Simulation summary

[MS-PBEl] Mg3Cu3S4Te2 (P3m1): calculated E_gap = 0.00 eV
[HSE06] SnCd2S2Se (P3m1, No. 156), at the lattice parameters of Pb2SnS2Se (remark: doubtful: a control may not isolate what it is meant to, or may not be quite as described): calculated E_gap = 0.86 eV
[LDA (VWN)] NbZrN2 (Pmmn, No. 59): calculated E_gap = 0.00 eV
[HISS] TlHg2AgSe2S2 (Cm, No. 8): calculated E_gap = 0.37 eV
[TPSSh] Ga2BP3 (P3m1, No. 156), ε_biax = -1.5% in the (0001) plane: calculated E_gap = 1.34 eV
[GW (G₀W₀@HSE06)] PbSrBa2Se4 (P2/m, No. 10), (001) biaxial strain, ε_∥ = +2.25%, ε_⊥ = 0: calculated E_gap = 3.24 eV
[HSE06] ZrHf2Se4Te2 (P3m1, No. 156), at 2 gigapascals: calculated E_gap = 0.00 eV
[HSE06] ordered Sn0.25Ge0.375Si0.375 (R3m, No. 160) (remark: doubtful): calculated E_gap = 0.20 eV
[DSH+SOC] ordered LiCl0.75Br0.25 (Pm-3m, No. 221), (001) biaxial strain, ε_∥ = +2.4%, ε_⊥ = 0: calculated E_gap = 8.68 eV
[AK13] AlBN2 (Cm, No. 8), ε_biax = +1% in the (100) plane: calculated E_gap = 3.84 eV
[HSEsol] K3O4Cl (I4/mmm, No. 139): calculated E_gap = 0.00 eV
[HSE06+D3] W2ZrO8 (P-3m1, No. 164): calculated E_gap = 5.04 eV; vs measured: W2ZrO8 (P213): band gap 4.0 eV
[r2SCAN] Sn2GaAlZn4Ba2 (Amm2, No. 38): calculated E_gap = 0.00 eV
[LDA] BaIr2Ni (R3m): calculated E_gap = 0.00 eV
[r2SCAN] V2LuYO8 (I-4, No. 82): calculated E_gap = 3.06 eV
[HSE06] Al2GaInN4 (P-42m, No. 111), ε_biax = +1% in the (001) plane: calculated E_gap = 3.10 eV
[r2SCAN] Zr2VC3 (P-3m1): calculated E_gap = 0.00 eV
[HSE06] Zn5S2Se2Te (R3m, No. 160), ε_biax = +3% in the (10-10) plane: calculated E_gap = 0.81 eV
[evGW@r²SCAN] ordered Hg0.5Zn0.5Se (Cm, No. 8), at 4 gigapascals: calculated E_gap = 1.10 eV
[HSE06] Ca2OTe (P4/nmm, No. 129): calculated E_gap = 2.79 eV
[HISS] CdPdRhSc (F-43m, No. 216), at the lattice parameters of ScRhNiCd: calculated E_gap = 0.00 eV
[PBEsol] tetragonal YSi2, uniaxial strain ∥ [100]: +3%, transverse dimensions constant: calculated E_gap = 0.00 eV; vs measured: unstrained YSi2 (phase not stated): band gap 0 eV (metallic, no gap)
[HSE06] Ga3AlC2O2 (Fmm2, No. 42): calculated E_gap = 1.80 eV
[rVV10] Hf3S4Se2 (P3m1, No. 156): calculated E_gap = 0.63 eV